Calculated properties

CrSn₂ (space group No. 180), -0.75% equibiaxial strain in (0001) / SevenNet-0 (machine-learned potential) / cell volume per atom: 22.0 Å3/atom; vs expt.: unstrained CrSn2 (Fddd): volume = 19.68 Å³/atom (diffraction)
Ga₂B₂N₃As (space group No. 156), under 4 GPa / r2SCAN+rVV10 / cell volume per atom: 11.6 Å3/atom
CdRhTe (space group F-43m) / DFT (PBEsol) / cell volume per atom: 21.0 Å3/atom
LaPd₂GeSb (space group No. 129) / WC / cell volume per atom: 20.9 Å3/atom
TaRuCo₂ (space group No. 123), uniaxially strained by +2.4% along [100] / PET-OMAD-S (machine-learned potential) / cell volume per atom: 12.6 Å3/atom
GeBi₂Te₄ (space group No. 119) / DFT (PBEsol) / cell volume per atom: 32.4 Å3/atom; vs expt.: GeBi2Te4 (R-3m): volume = 29.61 Å³/atom (diffraction)
Fe₂PdAl₂B₂ (space group No. 65), -0.8% equibiaxial strain in (001) / DFT (PBEsol) / cell volume per atom: 10.3 Å3/atom
cubic Mn₃Ga (space group No. 225), under 6 GPa / DFT (LDA) / cell volume per atom: 10.8 Å3/atom